r²SCAN+U gives Mn2O6Ti (P-31m, #162) a calculated E_g^dir of 1.93 eV.

DFT (r2SCAN) predicts that smithsonite (ZnCO3) (R-3c) has a specific heat c_v at 298 K of 0.619 J/(g K).

DFT (r2SCAN) gives LaO6Y3 (C2, #5) (remark: signs depend on the cell's orientation) a d14 of -0.1 pC/N, a d16 of -1.9 pC/N, a d21 of -0.9 pC/N, a d22 of -0.3 pC/N, a d23 of 0.3 pC/N and a d25 of 0.3 pC/N.

r²SCAN+rVV10 gives CuInGa4Te8 (P-42m) (at 600 K) an ω at 50% κ_ph accumulation (100 nm grains) of 36 cm⁻¹ and an ω at 90% κ_ph accumulation (100 nm grains) of 69 cm⁻¹.

DFT (r2SCAN) gives Ca2NNbO3 (Cmc2_1, #36) (at a temperature of 300 K) a κ_lat (a axis) of 6.9 W/mK, a lattice thermal conductivity along the b axis of 7.5 W/mK and a κ_lat (c axis) of 8.8 W/mK.

DFT (r2SCAN) gives GaInS2Se2Zn (C2, #5) a highest polar LO phonon frequency of 355 cm⁻¹.

DFT-PBEsol gives Ca2Ni7P4 (Pmn21) a resistivity ρ at 300 K of 87.0 micro-ohm cm.

r²SCAN+rVV10 and r²SCAN predicts that CdGa4Sb4Se (R3m, #160) has an α_e of 0.044, an e⁻ polaron binding energy of 1.1 meV, an electron polaron effective mass of 0.038 mₑ, a valence-band Fröhlich constant of 0.130, a polaron binding energy E_p (holes) of 3.3 meV and a mean energy of the longitudinal polar phonons of 25 meV.

DFT (r2SCAN) predicts that CdO6Sr2U (P2_1/c, #14) has a mean energy of the longitudinal polar phonons of 53 meV.

In the lab, Bi2OS2 (tetragonal layered, CeOBiS2 type, P4/nmm) shows a band gap of 0.99 eV (powder, diffuse reflectance). In the lab, Bi2OS2 (P4/nmm) shows an optical gap of 0.99 eV (from a Tauc plot that assumes a direct transition, at an unstated temperature, by diffuse reflectance, on a powder). r²SCAN+rVV10 gives Bi2OS2 (C2/m, #12) a calculated E_g^dir of 1.76 eV and a calculated E_g^SOC of 1.20 eV.

r²SCAN+SOC predicts that P2Pd3S2Se6 (P-3m1, #164) (remark: The undoped crystal's own electrons and holes change the coefficient by 10 μV/K or more up to 10¹⁸ per cm³ at 900 K, and the second set's often at heavier doping and lower temperature too. Those values hang on the gap, and on giving electrons and holes the same relaxation time. r2SCAN usually makes a gap too narrow. HSE06 gives these bands a gap of 2.07 eV) has an intrinsic carrier concentration at 900 K of 5.8e+16 cm^-3.

r²SCAN+U predicts that Ni2O6Rb2Te (C2/m, #12) (at a temperature of 600 K) has a 100 × F_cubic/F_harmonic at classical thermal displacements of 21, a percentage share of four-phonon interactions in the scattering of heat-conducting phonons of 18 and a percentage contribution of tunneling to thermal conductivity of 19.